DFT (PBE) predicts that fluorite-type TiH2(110) (10.9 Å thick) has an electronic density of states near the Fermi level (within about 0.2 eV) of 0.548 states/eV per atom. rev-vdW-DF2 gives WPt(001) (Pmma, No. 51) (5.0 Å thick) an electronic density of states near the Fermi level (within about 0.2 eV) of 0.781 states/eV per atom. BLYP predicts that Ni2AgSn (Fm-3m, No. 225) has an electronic density of states near the Fermi level (within about 0.2 eV) of 0.536 states/eV per atom and a mean Fermi velocity ⟨vF⟩ of 6.469 10⁵ m/s. DFT (PBEsol) predicts that LaMn2Ge2 (I4/mmm) has an electronic density of states near the Fermi level (within about 0.2 eV) of 0.639 states/eV per atom, a spin polarization P close to the Fermi level of -18.85 % and a largest local magnetic moment (spin contribution) of 1.964 Bohr magnetons. When it is measured, the ordered moment is 3.13 μB (for Mn, roughly, the total of in-plane spiral and ferromagnetic components, at 28 K, by neutron diffraction, on a powder). DFT (PBEsol) gives PdNiAgIn2 (P3m1, No. 156) an electronic density of states near the Fermi level (within about 0.2 eV) of 0.517 states/eV per atom. DFT (PBEsol) gives Cu2As(100) (P4/nmm, No. 129) (5.6 Å thick) an electronic density of states near the Fermi level (within about 0.2 eV) of 0.512 states/eV per atom. DFT (PBE) gives ZrCuInBi (P4/nmm, No. 129) an electronic density of states near the Fermi level (within about 0.2 eV) of 0.440 states/eV per atom. DFT (PBEsol) gives Ga3NSb2 (I-4m2, No. 119) an electronic density of states near the Fermi level (within about 0.2 eV) of 0.317 states/eV per atom. WC predicts that Pd2BiSb (P-6m2, No. 187) has an electronic density of states near the Fermi level (within about 0.2 eV) of 0.490 states/eV per atom and a mean Fermi velocity ⟨vF⟩ of 7.794 10⁵ m/s. DFT (PBE) gives the (100) surface of CeRuPO (P4/nmm) (6.0 Å film) (remark: doubtful) an electronic density of states near the Fermi level (within about 0.2 eV) of 1.399 states/eV per atom. DFT (r2SCAN) gives the (11-20) surface of Li5TlIn (R3m) (11.4 Å film) (remark: doubtful) an electronic density of states near the Fermi level (within about 0.2 eV) of 0.370 states/eV per atom. PBEsol+D3(BJ) predicts that ZnAg3 (P63/mmc) has an electronic density of states near the Fermi level (within about 0.2 eV) of 0.264 states/eV per atom. DFT (PBEsol) predicts that a film, in (10-10) orientation, of Ta2C (t ≈ 8 Å, outermost Ta atoms replaced with Ti) has an electronic density of states near the Fermi level (within about 0.2 eV) of 0.778 states/eV per atom and a spin polarization P close to the Fermi level of 31.84 %. rev-vdW-DF2 predicts that ordered Si2.5Ge1.5C(100) (I-4m2, No. 119) (7.1 Å thick) has an electronic density of states near the Fermi level (within about 0.2 eV) of 0.219 states/eV per atom. DFT (PBE) gives the (10-11) surface of SnGe2 (P-3m1) (7.0 Å film, hydrogen-capped) an electronic density of states near the Fermi level (within about 0.2 eV) of 0.044 states/eV per atom. DFT-LDA gives B2 NiAl(110) (8.2 Å thick) an electronic density of states near the Fermi level (within about 0.2 eV) of 0.501 states/eV per atom. vdW-DF-cx gives delta′-Ti2N(110) (I41/amd, No. 141) (7.3 Å thick) an electronic density of states near the Fermi level (within about 0.2 eV) of 0.938 states/eV per atom. DFT-LDA predicts that a freestanding sheet of GeSe2 (P-3m1, No. 164) (3 monolayers) has an electronic density of states near the Fermi level (within about 0.2 eV) of 0.318 states/eV per atom. DFT-LDA predicts that L10 NiFe has an electronic density of states near the Fermi level (within about 0.2 eV) of 0.670 states/eV per atom, a mean Fermi velocity ⟨vF⟩ of 4.193 10⁵ m/s, a spin polarization P close to the Fermi level of -12.71 % and a largest local magnetic moment (spin contribution) of 2.338 Bohr magnetons. Experiment gives NiFe (alloy, Fm-3m) an ordered moment of 2.6 μB (for Fe, neutron diffuse scattering). DFT (PBEsol) predicts that a film, in (100) orientation, of ordered W0.4Mo0.6 (slab thickness ca. 13 Å, Miller indices {211} in the underlying cubic lattice, Nb substitution at the outermost Mo positions) has an electronic density of states near the Fermi level (within about 0.2 eV) of 0.719 states/eV per atom. DFT (PBEsol) gives HfZrZn(110) (I4mm, No. 107) (4.5 Å thick) an electronic density of states near the Fermi level (within about 0.2 eV) of 1.534 states/eV per atom. WC predicts that the (110) surface of B2 NiMn (Pm-3m) (16.3 Å film) has an electronic density of states near the Fermi level (within about 0.2 eV) of 0.645 states/eV per atom, a spin polarization P close to the Fermi level of -41.90 % and a largest local magnetic moment (spin contribution) of 3.765 Bohr magnetons. DFT (r2SCAN) predicts that RuNi(11-20) (R-3m, No. 166) (7.8 Å thick) has an electronic density of states near the Fermi level (within about 0.2 eV) of 1.673 states/eV per atom. r2SCAN+rVV10 predicts that Ti2Mo2CN(100) (I-4m2, No. 119) (6.3 Å thick) has an electronic density of states near the Fermi level (within about 0.2 eV) of 0.706 states/eV per atom.